{"formula": "cubic KAu", "sg": "#225", "xc": "HSE06", "calculated band gap [eV]": 2.57}
{"formula": "monoclinic TlAgF₄", "sg": "#15", "xc": "HSE06", "calculated band gap [eV]": 1.26}
{"formula": "orthorhombic Sr₃CrF₈", "sg": "#47", "xc": "r2SCAN+U", "calculated band gap [eV]": 1.76}
{"formula": "orthorhombic SrLuAgTe₃", "sg": "#63", "xc": "r2SCAN+rVV10", "calculated band gap [eV]": 1.09}
{"formula": "tetragonal CuFeO₂", "sg": "#92", "lab value": "CuFeO2 (R-3m): band gap = 1.15 eV (optical)", "xc": "HSE06", "calculated band gap [eV]": 3.00}
{"formula": "MgSnP2", "sg": "P21/c", "xc": "HSE06", "calculated band gap [eV]": 1.64}
{"formula": "hexagonal CaAlSi₄N₇", "sg": "#186", "xc": "HSE06", "calculated band gap [eV]": 3.48}
{"formula": "CoAgSnGe2", "sg": "Pmmn", "xc": "r2SCAN", "calculated band gap [eV]": 0.00}
{"formula": "orthorhombic BeB₂N₂", "sg": "#58", "xc": "r2SCAN", "calculated band gap [eV]": 0.85}
{"formula": "tetragonal Ba₃In₂F₁₂", "sg": "#127", "case": "start: r²SCAN", "xc": "GW (G0W0@r2SCAN)", "calculated band gap [eV]": 8.89}
{"formula": "monoclinic TaVS₆", "sg": "#6", "xc": "r2SCAN", "calculated band gap [eV]": 0.00}
{"formula": "monoclinic Li₂CO₃", "lab value": "optical gap = 7.5 eV (roughly, between 7.1 and 7.6 eV by the onset's assumed shape, at 295 K, by reflection electron energy loss spectroscopy)", "xc": "HSE06", "calculated band gap [eV]": 7.28}